First-principles data

formula; symmetry; system; theory; remark; result; lab value
Cs2Zn3S4; Ibam; -; HSE; -; "computed Eg (direct) 3.99 eV; computed Eg^SOC 3.95 eV"; -
Hf2Ru5Ga2; P-3m1, no. 164; -; r²SCAN; -; "ρ 12.24 g/cm^3; signed distance to the hull of all other phases (positive above) 97 meV per atom; atomization energy per atom 6.03 eV/atom; N(EF) 0.57 per eV per atom"; -
Cd3BeTe4; P-43m; -; r2SCAN+rVV10; -; atomic volume 31 Å^3/atom; -
Pt4Bi3Sb5; R3, no. 146; -; GGA-PBEsol; -; bulk modulus 110 GPa; -
LaRu2Si; Cmcm, no. 63; -; vdW-DF-cx; -; total magnetic moment per atom 0.0 Bohr magnetons per atom; -
Fe4CoAl; P4/mmm, no. 123; interstitial H atom (H_i); r²SCAN; -; "binding energy Eb of one inserted H atom -0.33 eV; V(host + one H atom) − V(host) 3.4 Å³; net spin moment change of the simulation cell after inserting one hydrogen atom 0.11 μB; net magnetic moment reduction caused by one added H atom -0.11 μB"; -
Ag2Nb2MoO8F2; Aem2; -; HSE; -; computed band gap Eg 2.6 eV; -
Cs2PbW3O12; P213, no. 198; -; r²SCAN; -; bulk modulus 99 GPa; -
Li2Mg3BeIn2Te8; P-4; -; derived from HSE06, and from the study of doping limits (r2SCAN+rVV10, against HSE06's band edges); -; energy difference between the n-type and p-type doping limits 0.64 eV; -
AgBe2AlTe4; I-4; -; r2SCAN+rVV10; -; "shear modulus μ 27 GPa; modulus of elasticity 71 GPa"; -
Li4Sc3Zr7Ir8Cu3Sn6Sb4(100) slab; P2, no. 3; -; r²SCAN; may be polar; specific surface energy 1.7 J m⁻²; -
yttrium indate (YInO3); R-3, no. 148; -; HSE06+D3; -; computed band gap Eg 4.8 eV; YInO3 (P63cm): band gap 3.8 eV (powder, diffuse reflectance edge)
(H3O)8NiSn3(Cl2)Cl22·32H2O; P1, no. 1; -; r2SCAN+rVV10; the magnetic order is undecided; "maximum atomic magnetic moment μ_max 1.58 μB; saturation magnetization 0.01 T"; -
Cd5Zn(OH)S5Cl(001) slab; P21/m, no. 11; -; r2SCAN+rVV10; -; "ionization potential (semilocal DFT) 7.20 eV; semi-local DFT electron affinity (EA) 5.34 eV"; -
Ag3VTe4; P-43m, no. 215; interstitial H atom (H_i); the study of a defect (r2SCAN+rVV10, against HSE06's band edges); -; defect formation energy at mid-gap under the most favorable growth conditions 1.40 eV; -
Ir3Sn4I2; P-3m1; -; r²SCAN; -; atomic volume 26 Å^3/atom; -
ZnAlMoO4(001) slab; P-4m2, no. 115; -; r²SCAN; -; specific surface energy 1.4 J m⁻²; -
PrFeB4; I4/mmm, no. 139; -; r²SCAN; 4f moments left out; "maximum atomic magnetic moment μ_max 2.05 μB; saturation magnetization 0.00 T; magnitude of the spin polarisation of the Fermi-level density of states 0.00 %; E(lowest non-FM order) − E(FM) -15 meV per magnetic atom"; -
NiPt2Si6; Immm; -; r²SCAN; -; atomic volume 15 Å^3/atom; -
Zn2InSbN4; I-4, no. 82; -; r2SCAN+rVV10; -; atomic volume 13 Å^3/atom; -
Li2MgTi3O8; P4332; -; r²SCAN; -; "shear modulus μ 75 GPa; modulus of elasticity 188 GPa"; -
AlSF; P42/mmc, no. 131; -; r²SCAN; -; "clamped-ion dielectric permittivity ε(∞) 4.04; frequency of the lowest-lying optic mode at the zone centre 199 cm^-1; highest Γ-point phonon frequency including LO–TO splitting 700 cm^-1"; -
Zn7Ni8Mn(CN)32; P-42m, no. 111; -; r²SCAN; the magnetic order is undecided; "maximum atomic magnetic moment μ_max 3.89 μB; saturation magnetization 0.04 T; E(lowest non-FM order) − E(FM) 0.0 meV per magnetic atom"; -
CuTi19N20; Imma, no. 74; -; r²SCAN; -; bulk modulus 289 GPa; -